* TaGe in P63/mmc: MACE-MPA-0 (machine-learned potential) mean atomic volume 21.8 A^3/atom
* delafossite AgCoO2 in R-3m: SevenNet-0 (machine-learned potential) mean atomic volume 10.9 A^3/atom
* gamma-GaSe, (0001) in-plane biaxial strain of +1.5%: rVV10 mean atomic volume 26.1 A^3/atom [expt.: unstrained GaSe (P63/mmc): volume 24.24 Å³/atom (diffraction)]
* rhombohedral SnGe3 in No. 160, (0001) in-plane biaxial strain of -0.5%: PBEsol mean atomic volume 25.5 A^3/atom
* D1a MoNi4: PBEsol mean atomic volume 11.2 A^3/atom [expt.: volume 11.66 Å³/atom (diffraction)]
* trigonal InBAs2 in No. 156: PET-OMat-S (machine-learned potential) mean atomic volume 21.0 A^3/atom
* rock-salt VN: GFN1-xTB (tight binding) mean atomic volume 8.3 A^3/atom [expt.: volume 8.77 Å³/atom (diffraction)]
* rock-salt YSe: LAK mean atomic volume 24.8 A^3/atom [expt.: volume 23.76 Å³/atom (diffraction)]
* hexagonal ZrN in No. 194: PET-OMat-S (machine-learned potential) mean atomic volume 14.2 A^3/atom [expt.: ZrN (Fm-3m): volume 11.99 Å³/atom (diffraction)]
* Cd2LiGe in F-43m, at 3 GPa: PBEsol mean atomic volume 18.0 A^3/atom
* Sn2Ge2Se3Te in P4/mmm, at 2 GPa: PET-OMAD-S (machine-learned potential) mean atomic volume 24.3 A^3/atom
* cubic PbTiO3 in No. 221: PBEsol+U mean atomic volume 12.2 A^3/atom [expt.: PbTiO3 (P4mm): volume 12.62 Å³/atom (298 K, diffraction)]
* hexagonal WReSe2Te2 in No. 187: rev-vdW-DF2 mean atomic volume 23.2 A^3/atom
* PbSrZrSnO6 in F-43m: r2SCAN mean atomic volume 13.9 A^3/atom
* tetragonal CoNi2Si6 in No. 139, uniaxially strained by +1% along [100]: PET-OMAD-S (machine-learned potential) mean atomic volume 12.8 A^3/atom
* tetragonal ScHf2TaO8 in No. 82, (001) in-plane biaxial strain of +3%: PET-OMat-S (machine-learned potential) mean atomic volume 11.7 A^3/atom
* AlInO3 in P63/mmc: PET-MAD-S 1.6 (machine-learned potential) mean atomic volume 10.9 A^3/atom
* trigonal B2NAs in No. 156: r2SCAN mean atomic volume 9.8 A^3/atom
* β-CoAl, at p = 10 GPa: r2SCAN mean atomic volume 10.7 A^3/atom
* BC8 Si: MACE-MPA-0 (machine-learned potential) mean atomic volume 18.4 A^3/atom [expt.: volume 18.26 Å³/atom (diffraction)]
* cubic Li2CdPb in No. 225: revPBE mean atomic volume 21.2 A^3/atom [expt.: volume 18.71 Å³/atom (diffraction)]
* tetragonal PbAl2TiO6 in No. 121: PBEsol mean atomic volume 10.0 A^3/atom
* rhombohedral Ta3Co8Al in No. 160: PBEsol mean atomic volume 12.0 A^3/atom
* hexagonal ZnAl2PbO6 in No. 187: r2SCAN mean atomic volume 11.5 A^3/atom